Simulation summary

4H-zinc sulfide, +1.6% [0001] uniaxial strain by Stillinger-Weber (force field) => volume per atom 20 A^3/atom; vs experiment: unstrained ZnS (4-layer polytype, P63mc): volume 19.81 Å³/atom (diffraction)
P2S (space group P21/m) by PET-OMat-S+D3(BJ) (machine-learned potential) => E_f -0.1 eV/atom; vs experiment: P4S2 (phase not stated): formation enthalpy -104 kJ/mol (298 K)
MgCdO₂ (space group No. 166), biaxially strained by +2.4% in the (0001) plane by GLLB-SC => calculated energy band gap 3.1 eV
Cs₂HgBr₃Cl (space group No. 8) by HSE06 => calculated energy band gap 3.3 eV
CaHgAsCl (space group No. 166) by LDA => E_f -1.4 eV/atom
Ta2Si (space group P-3m1), -1% biaxial strain in the (10-10) plane by PBEsol => calculated energy band gap 0.0 eV; vs experiment: unstrained Ta2Si (I4/mcm): band gap 0 eV (metallic, no gap)
delafossite YCuO₂ (space group No. 166) by HSE06 => mass per unit volume 4.995 g/cc, mean distance to the closest neighbouring atom 1.935 Å, mean nearest-neighbour (NN) distance of yttrium for a coordination number of 6 2.280 Å
Sn₂PbSi (space group No. 122), +2% [110] uniaxial strain by MACE-MPA-0 (machine-learned potential) (remark: without LO-TO splitting) => highest-frequency Γ mode without LO–TO splitting 246 cm-1
La₂Ti₂O₇ (lanthanum dititanate) (space group No. 12) by OFR2 (remark: doubtful) => reciprocal of the direction-averaged inverse hole effective mass 1.618 m_0
Ti₂CSi (space group No. 26) by PET-MAD-S 1.6 (machine-learned potential) => bulk modulus 198 GPa
alpha-boron (space group No. 166), +1.5% [112̄0] uniaxial strain by PBEsol => E(ε) − E(0) 2.006 meV per atom, uniaxial normal stress (compression negative) 5.940 GPa
MgVO3 (space group Cmcm), -3% uniaxial strain along [001], other dimensions held by SCAN+rVV10 => net spin moment 0.2 μB/atom